{"compound": "Cs2NaZnF6", "space_group": "Fm-3m, cubic", "system": "at p = 4 GPa", "method": "r2SCAN+D3(BJ)", "remark": "doubtful: the average over energy may be far from the value at the Fermi level itself, and can even change the other way", "electronic density of states near the Fermi level (within about 0.2 eV) [states/eV per atom]": 0.885}
{"compound": "CaZn3Al", "space_group": "I4mm, tetragonal", "method": "optPBE-vdW", "electronic density of states near the Fermi level (within about 0.2 eV) [states/eV per atom]": 0.444}
{"compound": "tetragonal Fe2B", "space_group": "I4/mcm, tetragonal", "method": "HSE06", "electronic density of states near the Fermi level (within about 0.2 eV) [states/eV per atom]": 0.290, "spin polarization P close to the Fermi level [%]": -15.35, "maximum site-projected spin moment [Bohr magnetons]": 2.940, "experiment": "ordered moment 1.9 μB (tetragonal CuAl2-type, for Fe)"}
{"compound": "Nb4CN3", "space_group": "Cmm2, orthorhombic", "method": "r2SCAN", "electronic density of states near the Fermi level (within about 0.2 eV) [states/eV per atom]": 0.397}
{"compound": "NaRhF6", "space_group": "R-3, rhombohedral", "system": "-1.6% isotropic strain within the (0001) plane", "method": "PBEsol", "electronic density of states near the Fermi level (within about 0.2 eV) [states/eV per atom]": 0.908, "spin polarization P close to the Fermi level [%]": -100, "maximum site-projected spin moment [Bohr magnetons]": 1.032, "E_strained − E_unstrained [meV atom⁻¹]": 0.056, "mean in-plane stress (negative in compression) [GPa]": -0.109}
{"compound": "SrAgO2", "space_group": "P4/mmm", "system": "+1.6% uniaxial strain along [001]", "method": "r2SCAN", "electronic density of states near the Fermi level (within about 0.2 eV) [states/eV per atom]": 0.150, "E_strained − E_unstrained [meV atom⁻¹]": 1.594, "uniaxial stress (tension positive) [GPa]": 2.123}
{"compound": "BaRu2C2", "space_group": "I4/mmm, tetragonal", "method": "MS1", "electronic density of states near the Fermi level (within about 0.2 eV) [states/eV per atom]": 0.472}
{"compound": "Zr3MoCN3", "space_group": "Amm2", "method": "rMS-RPBEl", "electronic density of states near the Fermi level (within about 0.2 eV) [states/eV per atom]": 0.337}